Simulation summary

Within SevenNet-0 (machine-learned potential), In$_2$SiF$_6$ (Fm$\bar{3}$m) (remark: without LO-TO splitting) is found to have a highest optical phonon frequency at Γ of 689 1/cm.

wurtzite Si$_{0.5}$Ge$_{0.5}$ (P6$_3$mc) (-1.2% biaxial strain in the (11-20) plane) was studied in PBEsol (remark: without LO-TO splitting), where its highest optical phonon frequency at Γ equals 416 1/cm. Measurements on Si0.5Ge0.5 (diamond-type random alloy, Fd-3m) find a highest zone-centre phonon of 490 cm⁻¹ (film, 300 K, Raman scattering).

Within PBEsol, CdSiMoO6 (P312) (+3.6% uniaxial strain along [1-100], other dimensions held) (remark: without LO-TO splitting) is found to have a highest optical phonon frequency at Γ of 758 1/cm.

MoGeSi (I4mm) was studied in PBE (remark: without LO-TO splitting), where its highest optical phonon frequency at Γ equals 349 1/cm.

Si$_8$CGe$_7$ (C2) was studied in PET-MAD-S 1.6 (machine-learned potential) (remark: without LO-TO splitting), where its highest optical phonon frequency at Γ equals 629 1/cm.

Within PBE+D3(BJ), hafnium(IV) telluride (P$\bar{3}$m1) (remark: without LO-TO splitting) is found to have a highest optical phonon frequency at Γ of 185 1/cm.

CsS$_2$O$_6$ (R$\bar{3}$m) was studied in PBE (remark: without LO-TO splitting), where its highest optical phonon frequency at Γ equals 732 1/cm.

B1 silver monobromide (+1% biaxial strain in the (111) plane, other dimensions held) was studied in PET-MAD-S 1.6+D3(BJ) (machine-learned potential) (remark: without LO-TO splitting), where its highest optical phonon frequency at Γ equals 80 1/cm. In experiments on unstrained AgBr (Fm-3m), the highest zone-centre phonon is 85 cm⁻¹ (25 K, far-infrared reflection).

niningerite (magnesium monosulfide) (+1.8% shear strain between [001] and [110]) was studied in PBE (remark: without LO-TO splitting), where its highest optical phonon frequency at Γ equals 224 1/cm. In the lab, unstrained MgS (Fm-3m) shows a highest zone-centre phonon of 240 cm⁻¹ (infrared spectroscopy).

ordered Ta$_{0.5}$Nb$_{0.5}$N (P$\bar{6}$m2) was studied in PET-OMat-S (machine-learned potential) (remark: without LO-TO splitting), where its highest optical phonon frequency at Γ equals 633 1/cm.

ordered CdS$_{0.5}$Se$_{0.5}$ (P6$_3$mc) (on the lattice of Hg2SSe) was studied in PBE (remark: without LO-TO splitting), where its highest optical phonon frequency at Γ equals 265 1/cm.

Within SevenNet-0 (machine-learned potential), WPbBa$_2$O$_6$ (I4/m) (remark: without LO-TO splitting) is found to have a highest optical phonon frequency at Γ of 757 1/cm.